Computed values

Calculations on Mo2Ge [P-31m] with r²SCAN (remark: doubtful: it relaxed to a cell whose proportions differ from the given one's by over 8%; without LO-TO splitting) yield a top optical phonon of 304 cm-1. Calculations on Ag3AuTeSe [R3] (-1.6% biaxial strain in the (0001) plane) with r²SCAN (remark: without LO-TO splitting) yield a top optical phonon of 191 cm-1. Calculations on RaInO6I [P312] (on the lattice of RaAlO6I) with GGA-PBEsol (remark: without LO-TO splitting) yield a top optical phonon of 725 cm-1. With GGA-PBEsol, we obtain for Ca2Mg3La [P4/mmm] (remark: without LO-TO splitting) a top optical phonon of 208 cm-1. With GFN1-xTB (tight binding), we obtain for Sn3GeSi [R3m] (+1.8% shear strain between [1-100] and [0001]) (remark: without LO-TO splitting) a top optical phonon of 376 cm-1. Calculations on rock-salt MgSe [Fm-3m] (-4.5% uniaxial strain along [111], other dimensions held) with r²SCAN (remark: without LO-TO splitting) yield a top optical phonon of 209 cm-1. Calculations on Bi2SO6 [Ccce] with MACE-MPA-0 (machine-learned potential) (remark: without LO-TO splitting) yield a top optical phonon of 1048 cm-1. With GGA-PBEsol, we obtain for MgZnSSe [P-4m2] (+3% biaxial strain in the (001) plane) (remark: without LO-TO splitting) a top optical phonon of 357 cm-1. With optPBE-vdW, we obtain for MgScNi [I4mm] (remark: without LO-TO splitting) a top optical phonon of 275 cm-1. With r2SCAN+D4, we obtain for CsKRb2Li4Te4 [I4mm] (remark: without LO-TO splitting) a top optical phonon of 322 cm-1. Calculations on AgGa2AsSe2 [I-4m2] with BEEF-vdW (remark: without LO-TO splitting) yield a top optical phonon of 257 cm-1. Calculations on zinc-blende AlAs [F-43m] (+2% biaxial strain in the (111) plane, other dimensions held) with r2SCAN+D4 (remark: without LO-TO splitting) yield a top optical phonon of 350 cm-1. When unstrained AlAs (zinc blende, F-43m) is measured, the highest zone-centre phonon is 363 cm⁻¹ (Raman). With PET-OMAD-S (machine-learned potential), we obtain for Sc3Pd2Zn3Si [P-62m] (remark: without LO-TO splitting) a top optical phonon of 280 cm-1. With HSE06, we obtain for Ca2AuCuP2 [P-6m2] (+1% biaxial strain in the (10-10) plane, other dimensions held) (remark: without LO-TO splitting) a top optical phonon of 276 cm-1. Calculations on CuGaTe2 [P-4m2] with PET-OMAD-S+D3(BJ) (machine-learned potential) (remark: without LO-TO splitting) yield a top optical phonon of 229 cm-1. Calculations on ScO2 [P-1] (+3% uniaxial strain along [001], other dimensions held) with GGA-PBEsol (remark: without LO-TO splitting) yield a top optical phonon of 1049 cm-1.